First-principles data

When Y2GeSiO7 (Cm) is calculated with MACE-MPA-0+D3(BJ) (machine-learned potential), the enthalpy of formation is -3.14 eV per atom. When a neutral gallium antisite on the antimony site (Ga_Sb) (site 2 of 2) in ordered GaAs0.6Sb0.4 (Cm, No. 8) (pure-element reservoirs, 30-atom supercell) is calculated with MACE-MPA-0 (machine-learned potential), the formation energy E_f is 0.66 eV. When chlorine on the selenium site (Cl_Se) (next to 3 Ta) in TaMoSe4 (P-6m2, No. 187) (1/16 substitution) is calculated with vdW-DF2, the DOS near E_F (about ±0.4 eV) is 0.255 states/eV per atom. We ran PBE on vanadium on the titanium site in TiNb3Mo2C3 (P3m1, No. 156) (1/4 substitution) and found that its substitution energy E_sub is 0.38 eV. When the (100) ordered Al0.5Ga0.5N surface (P-4m2, No. 115) (4.7 Å thick film) is calculated with r2SCAN, the ionization energy is 5.48 eV. We ran RPBE+D3 on a two-dimensional structure of PbI2 (P63mc, No. 186) (number of layers: 3) and found that its ionization energy is 5.86 eV. We ran r2SCAN on rock salt NbC (Fm-3m, No. 225) and found that its mean atomic volume is 11.3 A^3/atom. As measured, it has a volume of 11.16 Å³/atom (diffraction). When LaGdY10 (Cm, No. 8) is calculated with PBEsol, the enthalpy of formation is 0.01 eV per atom. We ran PBE on In substituting for Si (site 1 of 2) in HfZrSi2O8 (I-4) (1 in 4) and found that its substitution energy E_sub is 6.13 eV. We ran PBE on ordered Hf0.25Ti0.75N (R-3m, No. 166) and found that its DOS near E_F (about ±0.4 eV) is 0.411 states/eV per atom. We ran PET-OMat-S (machine-learned potential) on the (11-20) MnFe2Co surface (P3m1, No. 156) (6.1 Å thick film) and found that its specific surface energy is 2.74 J/m2. When a two-dimensional structure of Hf2TaS2Se4 (Cm, No. 8) (number of layers: 2) is calculated with PBE+D3(BJ), the DOS near E_F (about ±0.2 eV) is 0.308 states/eV per atom.